Calculations on ordered BeZnS₀.₅Te₁.₅ (Pmm2) (at 2 GPa) with r2SCAN yield a hole mass (harmonic mean over directions) of 0.315 m_e and a median energy of the optical transitions of 5.600 eV.
With rev-vdW-DF2, we obtain for CoTeBr (P3m1) a volume of 23 Å³/atom.
With PBEsol, we obtain for the magnesium silver fluoride Mg₂AgF₅ (Cmcm) (-1% biaxial strain in the (001) plane) a volume of 12 Å³/atom.
Calculations on the bismuth titanium fluoride BiTiF₆ (R3̄) (+1.5% uniaxial strain along [0001]) with SCAN+rVV10 yield a net magnetic moment of 0.1 μB/atom.
Calculations on MoNi₇ intermetallic (Fm3̄m) with SevenNet-0 (machine-learned potential) yield a formation energy of -0.1 eV/atom.
With r2SCAN, we obtain for Ga2Al2AsSb3 (Pmm2) (Pmm2 order) a volume of 28 Å³/atom.
Calculations on the iridium germanide IrGe (P6₃mc) with HSEsol yield a volume of 20 Å³/atom. Experimentally, IrGe (Pnma) has a volume of 15.37 Å³/atom (diffraction).
With rMS-RPBEl, we obtain for Ta₄TiCrFe₂ intermetallic (P4/mmm) (remark: doubtful: it includes the strain energy of another functional's geometry) a formation energy of -0.1 eV/atom.
Calculations on B₅N₄As (Imm2) with PET-MAD-S 1.6 (machine-learned potential) yield an elastic Debye temperature of 1340 K.
Calculations on Rh₄Ru intermetallic (R3̄m) with HSEsol yield a calculated band gap of 0.0 eV.
With WC, we obtain for V₂Cu intermetallic (Fmmm) (+2.4% biaxial strain in the (001) plane) a volume of 13 Å³/atom.
With SevenNet-l3i5 (machine-learned potential), we obtain for the lanthanum iridium oxide La₆IrO₁₂ (R3̄) a formation energy of -2.9 eV/atom.
Calculations on WPd₁₂ intermetallic (Im3̄) with PBEsol yield a density of states within about 0.4 eV of the Fermi level of 1.126 states/eV per atom, a shear modulus (Hill average) of 58.24 GPa, a Young's modulus (Hill average) of 158.7 GPa, an elastic constant C11 of 287.4 GPa, an elastic constant C12 of 145.4 GPa and an elastic constant C44 of 51.00 GPa.
Calculations on CoPt₃ intermetallic (P4/mmm) with rSCAN yield a net magnetic moment of 0.8 μB/atom. In the lab, Co0.25Pt0.75 (Pm-3m) shows a saturation moment per atom of 0.61 μB.
Calculations on the ytterbium manganese germanide YbMn₂Ge₂ (I4/mmm) (+1.6% biaxial strain in the (001) plane) with r2SCAN+rVV10 (remark: not the ground state; 4f moments left out) yield a density of states within about 0.2 eV of the Fermi level of 0.385 states/eV per atom, a spin polarisation near the Fermi level of 0.72 % and a largest spin moment on one atom of 3.864 μB. As measured, unstrained YbMn2Ge2 (I4/mmm) has an ordered moment of 3.03 μB (powder, for Mn, 10 K, neutron diffraction).
Calculations on Ga₂Al₂N₃P (R3m) with PET-MAD-S 1.6 (machine-learned potential) yield a bulk modulus of 160 GPa.